We ran HSE on ordered Ba0.25Sr0.75O (P6_3/mmc) (remark: doubtful: it includes the strain energy of another functional's geometry) and found that its formation energy referenced to the P63/mmc phases of BaO and SrO is 31.36 meV atom⁻¹. We ran HSE on Al4PAs3 (Amm2) (at 4 GPa) and found that its computed minimum direct energy gap is 2.016 eV. We ran HSE on intermetallic Sr2In (I4/mmm) and found that its density of states within about 0.2 eV of the Fermi energy is 0.693 states/eV per atom and its ⟨v_F⟩ is 5.506 10⁵ m/s. We ran GGA-PBEsol on ordered Si0.125Ge0.875 (Pmm2) and found that its average volume per atom is 22.4 Å³/atom. We ran GGA-PBEsol on Nb2MoAu (P4/mmm) (remark: doubtful) and found that its ρλ along the c-axis is 7.853 10⁻¹⁶ Ω m². When ordered HfIn0.5Ga0.5 (P4/mmm) is calculated with GGA-PBEsol (remark: doubtful), the ⟨v_F⟩ is 4.262 10⁵ m/s. We ran PET-MAD-S 1.6 (machine-learned potential) on K2TlInCl8 (potassium thallium indium chloride) (I-4) and found that its shear modulus (VRH average) is 5.48 GPa, its E_Hill is 14.58 GPa, its maximum zone-centre phonon frequency ω_max of the modelled cell is 312.3 1/cm, its formation energy referenced to the I41/a phases of KTlCl4 and KInCl4 is 1.404 meV atom⁻¹, its Poisson's ratio (Hill) is 0.331 and its polycrystalline longitudinal sound velocity is 2.650 km/s. We ran LAK on BaIn2TeSe3 (C2) (-3% biaxial strain in the (100) plane, other dimensions held) and found that its computed minimum direct energy gap is 2.372 eV. When BaYCu2Ge2 (barium yttrium copper germanide) (P-3m1) is calculated with DFT-LDA, the density of states within about 0.2 eV of the Fermi energy is 0.412 states/eV per atom. When intermetallic MgPt2Ni (C2/m) is calculated with r²SCAN+rVV10, the total magnetic moment per atom is 0.27 μ_B/atom. We ran GGA-PBEsol on BaHfLaO6Sc (R3) and found that its average volume per atom is 14.9 Å³/atom. We ran r²SCAN on ordered Au3Ta0.5Nb0.5S4 (P-4m2) and found that its average volume per atom is 26.0 Å³/atom. We ran r²SCAN on K2STe2Zn2 (C2/m) and found that its mean nearest-neighbour (NN) separation for zinc is 2.283 Å. We ran EV93 on intermetallic Ni2AgCuIn2 (P3m1) ((11-20) in-plane biaxial strain of -3%, no out-of-plane cell relaxation) and found that its computed energy gap is 0.00 eV. We ran PET-MAD-S 1.6 (machine-learned potential) on GePb3SSe3 (Cm) and found that its average volume per atom is 27.6 Å³/atom. When ordered Rb0.5Na0.5HI2 (I222) is calculated with GGA-PBEsol, the transverse wave speed c_T in a polycrystalline solid is 1.014 km/s and the Θ_D (elastic) is 103.8 K. When OPt3S5 (R3) is calculated with rVV10, the E_form is -0.47 eV per atom. We ran HSE on ordered BeSe0.4Te0.6 (I-4m2) (under 12 GPa pressure) and found that its computed energy gap is 2.21 eV. When HgMg6S6Se (R3m) is calculated with PET-OMat-S (machine-learned potential) (remark: without LO-TO splitting), the maximum zone-center phonon frequency (no LO-TO splitting) is 385 1/cm. When AsBr4La4P (C2/m) is calculated with r²SCAN+SOC, the density of states within about 0.4 eV of the Fermi energy is 0.327 states/eV per atom. We ran PET-OMat-S (machine-learned potential) on Li6S2Se (I4/mmm) (remark: without LO-TO splitting) and found that its maximum zone-center phonon frequency (no LO-TO splitting) is 467 1/cm. We ran DFT-LDA on anatase O2Ti (I4_1/amd) and found that its average volume per atom is 11.1 Å³/atom. In experiments on it, the volume is 11.36 Å³/atom (diffraction). We ran MS0 on SnHfO3 (tin hafnium oxide) (Pm-3m) and found that its average volume per atom is 13.8 Å³/atom. We ran GGA-PBEsol on intermetallic Sc2Zr2Cu (I4/mmm) and found that its second-order elastic constant C33 is 111.0 GPa, its second-order elastic constant C44 is 48.52 GPa, its Drude plasma energy ħω_p averaged over directions is 3.757 eV, its ħω_p,ab is 4.053 eV, its Drude plasma energy ħω_p along the c axis is 3.081 eV and its (ρλ)_avg over directions is 10.58 10⁻¹⁶ Ω m².